compound, space group, case, method, remark, result, experiment
3C-SiC, F-43m, "(110) surface, 9.3 Å film, hydrogen-capped", GGA-PBE, -, nucleus-to-nucleus film thickness excluding hydrogen atoms 7.710 Å; closest contact distance among atoms other than hydrogen 1.874 Å, -
ordered Hf0.5Ti0.5O2(0 1 0) slab, No. 11, 3.6 Å slab, HSEsol, "doubtful: the cells may differ in a second way, such as a distortion that only some of them made, so their differences needn't come from the stated change", EA 3.63 eV, -
ordered Sc0.5Al0.5N, No. 25, -, HSEsol, -, theoretical electronic band gap 1.89 eV, -
Sn2GeS2Se4, -, ultrathin sheet, r²SCAN, doubtful, EA 5.35 eV, -
rutile hafnium oxide(0 0 1) slab, -, 6.4 Å slab, HSE, -, theoretical electronic band gap 5.73 eV, HfO2 (phase not stated): band gap 6.0 eV (gate dielectric)
La2Ni4Zn3Ge3, P6/mmm, -, GGA-PBE, -, volume per atom 17.1 A^3/atom, -
PbFCl, No. 194, "O dopant on a F site (OF), 25% O-doped", LDA, doubtful, net magnetic moment of the simulation cell (spin only) 0.031 Bohr magnetons; largest local magnetic moment (spin contribution) 0.018 Bohr magnetons, -
α-germanium selenide, No. 62, "ultrathin sheet, 2 layers thick", rVV10, "doubtful: the k-points may have missed a band edge, or a crossing of bands", theoretical minimum direct energy gap 1.078 eV, "GeSe (Pnma): smallest direct gap 1.52 eV (nanostructure, 4 layers, diffuse reflectance)"
ordered InAs0.4Sb0.6, No. 160, -, HSE, -, theoretical electronic band gap 0.00 eV, "InAs0.4Sb0.6 (alloy, F-43m): optical gap 0.1 eV (298 K, approximate composition of gap minimum; may be raised by Moss-Burstein shift, optical absorption)"
Cd4Zn2Se3Te3, Cm, -, GGA-PBE, -, bulk modulus 42 GPa, -
SnMoSe4, P21/m, -, r2SCAN+rVV10, doubtful: it includes the strain energy of another functional's geometry, enthalpy of formation -0.42 eV/atom, -
La5Sn3Cl, P63/mcm, -, MACE-MPA-0 (machine-learned potential), -, enthalpy of formation -1.08 eV/atom, -
PtPdSi, No. 119, -, GGA-PBE, -, density of states N(E) averaged over approximately EF ± 0.4 eV 0.396 states/eV per atom, -
Pt2Co2Cu11Ni, No. 139, -, PET-OMat-S (machine-learned potential), -, volume per atom 12.2 A^3/atom, -
Al2TeSe, R3m, "sheet, 4 layers", PBEsol+D3(BJ), doubtful, E_vac − E_VBM 5.27 eV, -
theta-alumina(0 0 1) slab, -, 16.4 Å slab, PET-OMAD-S (machine-learned potential), -, E_surf 1.68 J/m2, Al2O3 (phase not stated): mean surface energy 0.905 J/m² (polycrystal)
LiGaSSe, Pmn21, "As substituting for Se, 25% As", GGA-PBEsol, -, cell parameter a 3.723 Å; lattice parameter b 8.420 Å; cell parameter along the c axis 5.533 Å; ⟨d⟩ from the doped site to its 4 NNs 2.507 Å; atomic volume change ΔΩ/Ω0 -0.120 %, -
Li4CdP2, R-3m, "(11-20) surface, 4.4 Å film", PBE+D3(BJ), doubtful: it includes the strain energy of another functional's geometry, E_surf 0.66 J/m2, -
PrNi2B2C(1 0 0) slab, No. 139, 3.6 Å slab, GGA-PBEsol, -, mean nearest-neighbour distance 1.803 Å; vertical distance between the film's topmost and bottommost nuclei 1.853 Å; shortest nearest-neighbor distance 1.467 Å, -
HfTaAlC, P-3m1, "neutral Ta-on-Al antisite, 32-atom cell, from the pure elements", GGA-PBE, doubtful, energy of formation 1.57 eV, -
B1 lanthanum monoselenide(0 0 1) slab, -, 12.2 Å slab, GGA-PBE, -, work function φ 2.49 eV, -
delta′-niobium nitride(10-10) slab, No. 194, 7.7 Å slab, GGA-PBEsol, -, E_surf 2.52 J/m2, -
PtNiSi2(1 0 0) slab, No. 31, 3.5 Å slab, LDA, doubtful: it includes the strain energy of another functional's geometry, E_surf 1.92 J/m2, -
Ti2IrCo2Al, No. 38, -, GGA-PBEsol, -, enthalpy of formation -0.51 eV/atom, -
SnPbSTe, R3m, "(11-20) surface, 4.4 Å film", GGA-PBE, -, E_vac − E_VBM 4.70 eV, -
ordered Ge0.5Si2Sn0.5C2, No. 8, "In dopant on a Si site (InSi) (site 1 of 4), 1 of 12 replaced", GGA-PBE, -, substitution energy 1.36 eV, -
Ti2HfCN2, No. 44, "Sn dopant on a Ti site (SnTi) (site 1 of 2), 1 of 10 replaced", GGA-PBEsol, -, density of states N(E) averaged over approximately EF ± 0.4 eV 0.335 states/eV per atom, -
Nb6BiSb, Pm-3, -, r²SCAN, -, cell parameter a 5.318 Å, -
GaAl5As5P, No. 25, -, PET-OMat-S (machine-learned potential), -, enthalpy of formation -0.48 eV/atom, -
CsOs2O6, No. 141, "neutral Os vacancy (VOs), 36-atom host supercell, chemical potentials taken from the elemental phases", GGA-PBE, doubtful, energy of formation 3.57 eV, -
Sb2SeTe2, R-3m, "sheet, 1 layer", PBE+D4, doubtful, E_vac − E_VBM 4.10 eV, -
α-lead(II) oxide, No. 129, "ultrathin sheet, 2 layers thick", LDA, -, EA 2.54 eV, -